Computed values

compound  space group  system  theory  remark  result  measured
Hf2TaNbC4  C2/m  -1.5% biaxial strain in the (001) plane, other dimensions held  PET-OMat-S (machine-learned potential)  -  total energy per atom referenced to zero strain 11.50 meV per atom; avg. in-plane stress (+ = tension) -10.75 GPa  -
Cs2TiF6 (cesium hexafluorotitanate(IV))  P-3m1, trigonal  (0001)-plane biaxial strain: +1.5%, cell clamped out of plane  PBEsol  -  low-frequency dielectric constant 9.8  -
RbBr (rubidium bromide)  Pm-3m, cubic  (001) plane strained biaxially by +2%  optB88-vdW  -  calculated minimum direct energy gap 4.104 eV  unstrained RbBr (rock salt, Fm-3m): band gap 7.2 eV (mostly low-temperature values)
Pb2Hg3Te5  I-4m2, tetragonal  -  LDA  -  volume 37.7 Å^3/atom  -
NbSbF  R3m, rhombohedral  -  PBE+D3(BJ)  -  DOS within ~0.2 eV of EF 0.433 states/eV per atom; mean carrier speed at the Fermi energy 5.000 10⁵ m/s  -
ordered Ga0.5Al0.5N  P3m1, trigonal  (11-20) plane strained biaxially by +1%  PBE+D3  -  total energy per atom referenced to zero strain 2.735 meV per atom; avg. in-plane stress (+ = tension) 3.842 GPa  -
NaFe3Ir4O12  Immm  -  PBE+U  -  net magnetization 0.15 Bohr magnetons per atom  -
K2HgO2  I4/mmm, tetragonal  under uniaxial strain of +1% in the [110] direction, other dimensions fixed  PBEsol  -  low-frequency dielectric constant 6.7  -
Sn3Ge2SiN8  Pm  +2% biaxial strain in the (001) plane  PBEsol  -  volume 14.3 Å^3/atom  -
ordered NbSe1.5S0.5  -  isolated sheet, under an in-plane biaxial strain of +2.25%  PBE  -  DOS within ~0.2 eV of EF 0.867 states/eV per atom; total energy per atom referenced to zero strain 12.39 meV per atom; mean in-plane 2D stress (positive = tensile) 2.527 N/m  -
cubic double perovskite Ba2BiTaO6  -  -  PBEsol  -  volume 15.8 Å^3/atom  -
Al2GeSiO7  Cm, monoclinic  -  PBE  -  volume 10.8 Å^3/atom  -
Mg5S4Se  I4/mmm  -  revTPSS  -  orientationally averaged effective hole mass (harmonic average) 0.483 mₑ  -
InSe  R3m  +1.5% biaxial strain in the (0001) plane  B3LYP  -  calculated minimum direct energy gap 0.951 eV  unstrained InSe (rhombohedral, R3m): smallest direct gap 1.35 eV
W2MoS3Se3  -  isolated sheet  PBE0@PBE  doubtful  ionisation energy 5.91 eV  -
cuprite red copper oxide  -  -  PBEsol  without LO-TO splitting  ω_max(Γ) 654 cm-1  highest zone-centre phonon 79 meV (Γ4- (Γ15-) mode)
CaBi2Pb  P4/mmm, tetragonal  -  BLYP  -  minimum optical phonon frequency ω_min at the Γ point (imaginary modes negative) 37.84 cm-1  -
Zr4VCr2N7  C2/m, monoclinic  -  PW91  -  DOS within ~0.4 eV of EF 0.404 states/eV per atom; spin polarization near the Fermi level 28.96 %; highest spin magnetic moment among all atomic sites 2.765 μB  -
AgNiAsBr  R3m, rhombohedral  P = 4.5 GPa  PET-OMAD-S (machine-learned potential)  -  volume 17.8 Å^3/atom  -
Ru5Ir  P-6m2, hexagonal  -  PBEsol  doubtful: the k-mesh, or the interpolation on it, may be too coarse  DOS within ~0.2 eV of EF 0.804 states/eV per atom  -
FeRh2Pd  P4mm  on the lattice of FeCo2Pd  WC  -  DOS within ~0.2 eV of EF 1.262 states/eV per atom; mean carrier speed at the Fermi energy 3.155 10⁵ m/s; spin polarization near the Fermi level -3.44 %; highest spin magnetic moment among all atomic sites 2.393 μB  -
InBiTe  P3m1, trigonal  -  PET-OMAD-S (machine-learned potential)  -  volume 30.6 Å^3/atom  -
BiO2 (dibismuth tetroxide)  P42/mnm, tetragonal  under uniaxial strain of +1.2% in the [001] direction  PBEsol  -  volume 15.4 Å^3/atom  unstrained BiO2 (P21/m): volume 23.80 Å³/atom (298 K, diffraction)
InAlP2  F-43m  -  MACE-MPA-0+D3(BJ) (machine-learned potential)  -  volume 22.9 Å^3/atom  -
InGaAlP3  P3m1  -1.5% uniaxial strain along [1-100]  GFN1-xTB (tight binding)  -  total energy per atom referenced to zero strain 1.464 meV per atom; tension-positive uniaxial stress -1.361 GPa  -
PbTiO3 (lead(II) titanate)  R32, rhombohedral  -  PBE  -  me* 0.44 mₑ  -
W2MoO9  Cmmm, orthorhombic  under uniaxial strain of +0.75% in the [010] direction  PBE  -  volume 15.4 Å^3/atom  -
Sn3TiS2Se6  P-3m1, trigonal  -  HSE06  -  calculated band gap 0.69 eV  -
BiTiO3  Pm-3m  -  PET-OMat-S (machine-learned potential)  -  K0 179 GPa  -
TiN (titanium(III) nitride)  -  (001) plane strained biaxially by +1%  MEAM (force field)  -  volume 9.7 Å^3/atom  unstrained TiN (Fm-3m): volume 9.49 Å³/atom (diffraction)
MnFePtNi  Pmmm  -  PBE  -  net magnetization 1.78 Bohr magnetons per atom  -
Zn3NiBr8  -  isolated sheet  r2SCAN  -  ionisation energy 7.09 eV  -